DFT results

Within HISS, tetragonal GeSi₃C₄ in P4̄m2 (+3% axial strain in the [001] direction) is found to have a calculated VBM–CBM gap of 2.54 eV.
CuAl2-type CuIn₂ in I4/mcm was studied in hybrid DFT (HSE06), where its calculated VBM–CBM gap equals 0.00 eV.
hexagonal RbBrF₂ in P6₃/mmc was studied in TPSS, where its calculated VBM–CBM gap equals 3.34 eV.
RbF2 in I4/mmm (on the lattice of CsF2) was studied in DFT-LDA, where its calculated VBM–CBM gap equals 0.00 eV.
Within revPBE0+SOC, triclinic CdZnSn₂SbP₃ in P1 (under 8 GPa) is found to have a calculated VBM–CBM gap of 1.84 eV.
Within hybrid DFT (HSE06), isokite (CaMgPO₄F) is found to have a calculated VBM–CBM gap of 7.62 eV.
tetragonal Ti₂Ag intermetallic in I4/mmm (-0.5% axial strain in the [001] direction) was studied in hybrid DFT (HSE06), where its calculated VBM–CBM gap equals 0.00 eV.
Within DFT (r2SCAN), Zn5S2Se2Te in Imm2 is found to have a calculated VBM–CBM gap of 1.62 eV.
Ti2HgI4 in C2/m was studied in revTPSS (remark: doubtful: the gap is so narrow that the bands may be crossed or inverted), where its calculated VBM–CBM gap equals 0.06 eV.
orthorhombic gallium aluminum nitride GaAl₃N₄ in Amm2 (+2% [100] uniaxial strain, lateral dimensions fixed) was studied in evGW0@PBEsol, where its calculated VBM–CBM gap equals 4.53 eV. When GaAl3N4 (alloy, P63mc) is measured, the band gap is 5.2 eV (film, doped, 295 K, photoluminescence).
Within r²SCAN+SOC, Mg2RhAl2In in C2/m is found to have a calculated VBM–CBM gap of 0.00 eV.
Within DD-RSH-CAM, orthorhombic barium lead fluoride Ba₂PbF₆ in Immm (under biaxial strain of +0.8% in the (010) plane) is found to have a calculated VBM–CBM gap of 8.82 eV.